Computed values

TiCrC2 [R-3m], (11-20) surface, 4.4 Å film by optB86b-vdW (remark: doubtful) → density of states within about 0.2 eV of the Fermi level 0.599 states/eV per atom
FeNi [Pm3̄m, cubic] by PBEsol → density of states within about 0.4 eV of the Fermi level 1.502 states/eV per atom, spin polarisation near the Fermi level -77.86 %, largest spin moment on one atom 2.701 μB [measured: FeNi (alloy, Fm-3m): ordered moment 2.6 μB (for Fe, neutron diffuse scattering)]
In₂AlP₂As(010) [Cm, monoclinic], 6.2 Å slab by r2SCAN → surface energy 0.8 J/m2
Sn₂CuO₃ [P4/nmm, tetragonal], 2D form, 1L nanosheet by rev-vdW-DF2 → density of states within about 0.2 eV of the Fermi level 0.186 states/eV per atom
Al₃InGa₂P₂Sb₄ [C2, monoclinic] by PBE0 (remark: doubtful: it includes the strain energy of another functional's geometry) → energy of mixing from In2GaPSb2 and Al2GaPSb2 in the I-4m2 structure 0.582 meV/atom
GeSi₄C(112̄0) [P3m1, trigonal], 5.4 Å slab by PBEsol → density of states within about 0.2 eV of the Fermi level 0.227 states/eV per atom
SnSi7C8 [Pm], neutral C vacancy (site 6 of 8), 32-atom cell by PBE → mean outward shift of the defect site's first shell of neighbours 0.010 Å, largest shift of a host atom 0.211 Å
ordered Si₀.₈₇₅Ge₀.₁₂₅ [R3, rhombohedral] by LAK (remark: doubtful: it includes the strain energy of another functional's geometry) → formation energy 0.3 eV/atom
t-LaNbO₄(001), 11.7 Å slab by r2SCAN → calculated band gap 4.4 eV [measured: LaNbO4 (C2/c): optical gap 4.35 eV (from a fit that allows for excitons, at an unstated temperature, by diffuse reflectance, on a powder)]
ordered AlP₀.₄As₀.₆(100) [I4̄m2, tetragonal], 4.0 Å slab by LDA → ionization potential 5.9 eV
SiO₂ [C2, monoclinic], neutral V(Si) defect (site 1 of 3), simulation box of 24 atoms by PBEsol → calculated widest gap near the Fermi level 3.792 eV, calculated gap between filled and empty levels 0.566 eV [measured: undoped SiO2 (phase not stated): band gap 9.0 eV (indirect)]
3C-AlN(110), 14.0 Å slab by MACE-MPA-0 (machine-learned potential) → surface energy 2.2 J/m2
Ga8Se5Te2S, sheet by PBEsol → electron affinity 3.8 eV
nisbite (NiSb₂), (010) surface, 9.5 Å slab by LDA → work function 4.8 eV
Cu5Ag3 [I4/mmm] by r2SCAN → volume 14 Å³/atom
ordered GaAs₀.₅Sb₀.₅(112̄0) [P3m1, trigonal], 4.2 Å slab by PBEsol → surface energy 0.5 J/m2
InSc₂N₃ [Immm, orthorhombic] by PBEsol → lattice constant a 3.220 Å, lattice constant b 4.539 Å, lattice constant c 9.579 Å, density 5.853 g/cm³, mean distance to the nearest neighbour 2.225 Å, shortest distance between two atoms 2.203 Å
ordered In₀.₅Ga₀.₅Se [C2/m, monoclinic], 2D form, 4L by RPBE+D3 → calculated smallest direct gap 0.976 eV
HfTiGeSi₃(100) [C2, monoclinic], 8.6 Å slab by r2SCAN → density of states within about 0.2 eV of the Fermi level 0.392 states/eV per atom
Na₂Mn₂CS [P4mm, tetragonal], neutral C(S) defect, simulation box of 24 atoms by PBEsol → density of states within about 0.4 eV of the Fermi level 0.630 states/eV per atom, spin polarisation near the Fermi level -20.51 %, net spin moment of the cell 10.01 μB, largest spin moment on one atom 1.339 μB
Ga₃AsP₂ [Cmc2₁, orthorhombic] by vdW-DF-cx (remark: doubtful: it includes the strain energy of another functional's geometry) → formation energy -0.4 eV/atom
InBP2 [R3m], neutral In vacancy, 28-atom cell by PBEsol → mean outward shift of the defect site's first shell of neighbours -0.413 Å, largest shift of a host atom 0.606 Å
ordered Sn₀.₁₂₅Ge₀.₆₂₅Si₀.₂₅ [P3m1, trigonal], neutral V(Sn) defect, simulation box of 32 atoms by PBE → density of states within about 0.4 eV of the Fermi level 0.234 states/eV per atom
hcp Y [P63/mmc], (10-11) surface, 5.4 Å film by PBE → density of states within about 0.2 eV of the Fermi level 2.314 states/eV per atom
ScAlIn₂O₆ [Cm, monoclinic] by MACE-MPA-0 (machine-learned potential) (remark: doubtful: this method may have relaxed the cell to another structure than the given one) → volume 13 Å³/atom
rutile VO₂(100) [P4₂/mnm, tetragonal], 6.8 Å slab by PBEsol → work function 5.7 eV [measured: VO2 (P21/c): work function 4.81 eV]
ordered MgS₀.₅Se₀.₅(112̄0) [P3m1, trigonal], 10.3 Å slab by PBE+D3(BJ) → electron affinity 3.4 eV
PdPb₂ [I4/mcm, tetragonal] by PBE → density of states within about 0.2 eV of the Fermi level 0.519 states/eV per atom
CaMg₂ [P6₃/mmc, hexagonal] by PET-MAD-S 1.6 (machine-learned potential) → volume 29 Å³/atom [measured: volume 28.62 Å³/atom (diffraction)]
InGa₃B₂P₆ [P3m1, trigonal], neutral V(P) defect (site 1 of 6), 36 atoms per supercell, pure elements as reference by MACE-MPA-0+D3(BJ) (machine-learned potential) → formation energy 1.7 eV
CrOCl [Pmmn, orthorhombic], 2D form, 1L nanosheet by r2SCAN → hole mass (harmonic mean over directions) 0.862 m_e, largest spin moment on one atom 2.909 μB
LiGdSe₂ [R3̄m, rhombohedral] by HSE06+D3(BJ) → calculated widest gap near the Fermi level 1.802 eV, calculated gap between filled and empty levels 1.802 eV, largest spin moment on one atom 7.003 μB